DFT results

Compound, Symmetry, Case, measured, Functional, Result
L12 Rh3Nb, -, at 7.5 GPa, -, PET-OMat-S (machine-learned potential), shear modulus (Hill average) 151.8 GPa; Young's modulus (Hill average) 384.7 GPa; elastic constant C11 416.9 GPa; elastic constant C12 205.0 GPa; elastic constant C44 193.1 GPa; Poisson's ratio (Hill average) 0.267
NbVTiN3, "P3m1, #156", -, -, PET-OMat-S (machine-learned potential), shear modulus (Hill average) 123.2 GPa; Young's modulus (Hill average) 321.3 GPa; elastic constant C11 434.2 GPa; elastic constant C12 169.7 GPa; elastic constant C13 215.3 GPa; elastic constant C33 385.2 GPa
Cd3SSeTe, "P3m1, #156", -, -, Stillinger-Weber (force field), shear modulus (Hill average) 27.52 GPa; Young's modulus (Hill average) 69.78 GPa; elastic constant C11 86.02 GPa; elastic constant C12 31.09 GPa; elastic constant C13 30.03 GPa; elastic constant C33 96.78 GPa
AlInSc3N5, "R3m, #160", -, -, PET-OMat-S (machine-learned potential), shear modulus (Hill average) 114.1 GPa; Young's modulus (Hill average) 286.4 GPa; elastic constant C11 373.9 GPa; elastic constant C12 124.3 GPa; elastic constant C13 90.18 GPa; elastic constant C33 397.8 GPa
RhSb3, Im-3, -, -, DFT (PBEsol), shear modulus (Hill average) 56.46 GPa; Young's modulus (Hill average) 142.6 GPa; elastic constant C11 193.5 GPa; elastic constant C12 53.69 GPa; elastic constant C44 48.92 GPa; Poisson's ratio (Hill average) 0.263
Fe4NiMgO8, "F-43m, #216", -, -, rigid-ion Morse (force field), shear modulus (Hill average) 70.09 GPa; Young's modulus (Hill average) 186.8 GPa; elastic constant C11 248.3 GPa; elastic constant C12 155.4 GPa; elastic constant C44 92.40 GPa; Poisson's ratio (Hill average) 0.333
ZnBeS2, "R-3m, #166", -, -, SevenNet-0 (machine-learned potential), shear modulus (Hill average) 36.76 GPa; Young's modulus (Hill average) 95.93 GPa; elastic constant C11 170.3 GPa; elastic constant C12 38.38 GPa; elastic constant C13 34.13 GPa; elastic constant C33 183.8 GPa
Al2Au3Co3, "Fmmm, #69", -, -, MACE-MPA-0 (machine-learned potential), shear modulus (Hill average) 57.06 GPa; Young's modulus (Hill average) 151.9 GPa
Mg3ZnO4, R-3m, -, -, DFT-LDA, shear modulus (Hill average) 112.2 GPa; Young's modulus (Hill average) 280.1 GPa; elastic constant C11 352.7 GPa; elastic constant C12 105.8 GPa; elastic constant C13 96.45 GPa
Al3NP2, P3m1, on the lattice of Ga3NP2, -, DFT (PBEsol), shear modulus (Hill average) 46.59 GPa; Young's modulus (Hill average) 120.4 GPa; elastic constant C11 153.8 GPa; elastic constant C12 63.68 GPa; elastic constant C13 55.63 GPa; elastic constant C33 221.5 GPa
Ti3VSi4, "Pmmm, #47", -, -, PET-OMAD-S (machine-learned potential), shear modulus (Hill average) 53.10 GPa; Young's modulus (Hill average) 141.8 GPa
Al2NiNb, "Fm-3m, #225", -, -, MACE-MPA-0 (machine-learned potential), shear modulus (Hill average) 37.90 GPa; Young's modulus (Hill average) 104.7 GPa; elastic constant C11 191.8 GPa; elastic constant C12 124.0 GPa; elastic constant C44 40.86 GPa; Poisson's ratio (Hill average) 0.381
gallium nitride, "Fm-3m, #225", in the AlN lattice, "unstrained GaN (P63mc): Young's modulus = 320 GPa, Poisson's ratio = 0.183 (298 K); unstrained GaN (hexagonal, P63mc): shear modulus = 121 GPa (Voigt average of measured single-crystal stiffnesses)", PET-OMat-S (machine-learned potential), shear modulus (Hill average) 195.7 GPa; Young's modulus (Hill average) 496.8 GPa; elastic constant C11 604.1 GPa; elastic constant C12 235.6 GPa; elastic constant C44 203.8 GPa; Poisson's ratio (Hill average) 0.269
Ti2SnBa3O9, "Cmmm, #65", -, -, rigid-ion Morse (force field), shear modulus (Hill average) 89.31 GPa; Young's modulus (Hill average) 225.8 GPa; Poisson's ratio (Hill average) 0.264; longitudinal speed of sound in a polycrystal 6.572 km/s; transverse speed of sound in a polycrystal 3.721 km/s; elastic Debye temperature 521.0 K
wurtzite SiGe, -, -, -, DFT (PBE), shear modulus (Hill average) 55.75 GPa; Young's modulus (Hill average) 133.7 GPa; energy relative to the Imm2 structure 21.77 meV/atom; Poisson's ratio (Hill average) 0.199; Vickers hardness (empirical estimate) 8.418 GPa
V3CrO8, Cmmm, -, -, MACE-MPA-0 (machine-learned potential), shear modulus (Hill average) 79.45 GPa; Young's modulus (Hill average) 210.6 GPa
AlIn3N4, "P3m1, #156", -, -, DFT (PBE), shear modulus (Hill average) 57.06 GPa; Young's modulus (Hill average) 148.8 GPa; elastic constant C11 203.3 GPa; elastic constant C12 89.06 GPa; elastic constant C13 79.22 GPa
WMoTe4, P-3m1, -, -, rVV10, shear modulus (Hill average) 27.73 GPa; Young's modulus (Hill average) 67.74 GPa; elastic constant C11 117.3 GPa; elastic constant C12 28.83 GPa; elastic constant C13 14.31 GPa
zinc-blende boron phosphide, -, -, "shear modulus = 157 GPa (polycrystal, derived from nanoindentation modulus and X-ray bulk modulus), Young's modulus = 324 GPa, C11 = 315 GPa (293 K), C12 = 100 GPa (293 K), C44 = 190 GPa (single crystal, picosecond interferometry at room temperature)", DFT (PBE), shear modulus (Hill average) 161.7 GPa; Young's modulus (Hill average) 364.3 GPa; elastic constant C11 339.6 GPa; elastic constant C12 73.89 GPa; elastic constant C44 184.4 GPa
SrPbSe2, R-3m, -, -, MACE-MPA-0 (machine-learned potential), shear modulus (Hill average) 24.42 GPa; Young's modulus (Hill average) 61.01 GPa; elastic constant C11 71.44 GPa; elastic constant C12 20.45 GPa; elastic constant C13 29.45 GPa; elastic constant C33 63.49 GPa
Mg2SiGeO6, "R3, #146", -, -, MACE-MPA-0 (machine-learned potential), shear modulus (Hill average) 105.6 GPa; Young's modulus (Hill average) 263.9 GPa; elastic constant C11 372.1 GPa; elastic constant C12 131.5 GPa; elastic constant C13 70.46 GPa; elastic constant C33 309.6 GPa
C, Fd-3m, -, "shear modulus = 530 GPa (diamond), Young's modulus = 1200 GPa (diamond, approximate value), C11 = 1100 GPa (diamond, single crystal, accuracy about 10 per cent, diffuse X-ray scattering), C12 = 125 GPa (cubic, single crystal), C44 = 576 GPa (cubic, single crystal)", rSCAN, shear modulus (Hill average) 554.3 GPa; Young's modulus (Hill average) 1184 GPa; elastic constant C11 1123 GPa; elastic constant C12 122.8 GPa; elastic constant C44 593.6 GPa
Ta5HfC6, "P-3m1, #164", -, -, PET-OMAD-S (machine-learned potential), shear modulus (Hill average) 164.4 GPa; Young's modulus (Hill average) 415.8 GPa; elastic constant C11 502.2 GPa; elastic constant C12 165.5 GPa; elastic constant C13 215.3 GPa; elastic constant C33 447.8 GPa
MgZnO2, Pmm2, -, -, DFT (PBE), shear modulus (Hill average) 41.56 GPa; Young's modulus (Hill average) 111.4 GPa